Calculated properties

| Compound | Symmetry | System | Method | Remark | Result | experiment |
|---|---|---|---|---|---|---|
| Ba2Au3Ga | Pmm2 | - | OFR2 | - | volume 27.1 Å³ per atom | - |
| RaBaTe₆ | P4̄, no. 81 | - | WC | - | calculated energy gap 0.74 eV | - |
| Zr₂CSb | P6₃/mmc, no. 194 | - | LDA | without LO-TO splitting | highest-frequency Γ mode without LO–TO splitting 563 1/cm | - |
| AuVTi₂ | P4/mmm, no. 123 | - | WC | - | mean Fermi speed 3.143 10⁵ m/s | - |
| AlLuO₃ | P2₁/m, no. 11 | - | HSE06+BSE | - | refractive index n at 589 nm with electron-hole interaction 1.833 | AlLuO3 (Pnma): refractive index 1.94 (298 K, Ce-activated) |
| MgBaAsBr | P4/nmm, no. 129 | - | GGA-PBEsol | without LO-TO splitting | highest-frequency Γ mode without LO–TO splitting 267 1/cm | - |
| Cu₄Rh | I4/m, no. 87 | - | r²SCAN | - | a 5.706 Å; length of lattice vector c 3.687 Å; D_calc 9.879 g/cm^3; average nearest-neighbor distance 2.520 Å; average nearest-neighbor distance around Cu (CN = 12) 2.569 Å | - |
| litharge (PbO) | - | +0.8% uniaxial strain along [100] | rVV10 | without LO-TO splitting | highest-frequency Γ mode without LO–TO splitting 387 1/cm | - |
| Pd₃Na₂O₄ | Immm, no. 71 | +1% uniaxial strain along [001] | GGA-PBEsol | - | minimum optical phonon frequency ω_min at the Γ point (imaginary modes negative) 74.68 1/cm | - |
| GaS | Pnnm, no. 58 | +1% uniaxial strain along [100] | GGA-PBEsol | - | E(ε) − E(0) 0.024 meV/atom; uniaxial stress (+ tensile, − compressive) 0.027 GPa | - |
| Si₅C₃ | R3m, no. 160 | - | HSE06 | - | volume 12.3 Å³ per atom | - |
| CdMgNa₂As₂ | P4̄m2, no. 115 | - | r²SCAN | - | hole effective mass m_h* harmonically averaged over directions 0.219 m_e | - |
| MgCdHg2Te4 | P-42m | - | r²SCAN | - | effective mass of electrons 0.07 m_e | - |
| GaSc₂C | R3m, no. 160 | - | HSE06 | without LO-TO splitting | highest-frequency Γ mode without LO–TO splitting 543 1/cm | - |
| Zr₃ZnN₄ | I4/mmm, no. 139 | - | GGA-PBEsol | - | bulk modulus 247 GPa | - |
| Y2ZrP3 | I4/mmm | -1% biaxial strain in the (001) plane | GGA-PBEsol | - | volume 20.0 Å³ per atom | - |
| VTaC₂ | P4/mmm, no. 123 | - | HSE06 | - | calculated energy gap 0.00 eV | - |
| SnBaLi₂Te₂Se₂ | Fmm2, no. 42 | on the lattice of Li2SrSnTe2Se2 | GGA-PBEsol | - | minimum optical phonon frequency ω_min at the Γ point (imaginary modes negative) 47.18 1/cm | - |
| Ba2IrCu | R3m | +1.5% biaxial strain in the (0001) plane | PET-OMAD-S (machine-learned potential) | - | E(ε) − E(0) 4.064 meV/atom; average in-plane normal stress (+ tensile, − compressive) 1.219 GPa | - |
| Ga₄NPAs₂ | P4̄m2, no. 115 | - | PET-OMAD-S (machine-learned potential) | - | orientation-averaged phonon thermal conductivity at 300 K 14.75 W/m·K; lattice thermal conductivity κ_⊥ (normal to c) at 300 K 15.74 W/m·K; c-axis lattice thermal conductivity at 300 K 12.78 W/m·K; direction-averaged lattice contribution to the thermal conductivity at 300 K with every element isotopically pure 14.95 W/m·K | - |
| YLuNb2O8 | I-4 | - | GGA-PBEsol | - | static dielectric constant κ 22.2 | - |
| Al₂InNP₂ | Imm2, no. 44 | - | PET-OMat-S (machine-learned potential) | - | volume 18.7 Å³ per atom | - |
| PtNb | Pmma, no. 51 | -1.6% uniaxial strain along [001] | r²SCAN | - | maximum distance from Pt to its first-shell neighbors 2.898 Å; average lateral strain 0.455 % | - |
| BiScO₄ | P2/c, no. 13 | - | PET-OMat-S+D3(BJ) (machine-learned potential) | - | volume 12.9 Å³ per atom | - |
| Au₂BaP₂ | I4/mmm, no. 139 | - | AM05 | - | density of states within about 0.2 eV of the Fermi energy 0.223 states/eV per atom | - |
| TaKF₆ | Fm3̄m, no. 225 | - | GGA-PBEsol | without LO-TO splitting | highest-frequency Γ mode without LO–TO splitting 683 1/cm | - |
| TiZr₂Te₆ | R3̄, no. 148 | - | SevenNet-0 (machine-learned potential) | doubtful: it includes the strain energy of another functional's geometry | formation energy per atom -0.84 eV per atom | - |
| Zn₂SiO₄ | I4̄2m, no. 121 | +1% uniaxial strain along [001] | PBE0 | - | calculated minimum direct band gap 5.870 eV | unstrained Zn2SiO4 (willemite, R-3): band gap 5.4 eV |
| ZnHg3S4 | Amm2 | - | GGA-PBEsol | - | volume 24.9 Å³ per atom | - |
| hexagonal BaBr2 | P-62m | - | r2SCAN+D3(BJ)-ATM | - | volume 33.7 Å³ per atom | BaBr2 (Pnma): volume 33.90 Å³/atom (diffraction) |
| Rb₂N₂F | C2/m, no. 12 | - | r²SCAN | - | volume 21.5 Å³ per atom | - |
| RuS₂ | Pnnm, no. 58 | - | v2-sregTM | - | calculated energy gap 1.08 eV | RuS2 (pyrite, Pa-3): band gap 1.3 eV (indirect, approximate, optical absorption) |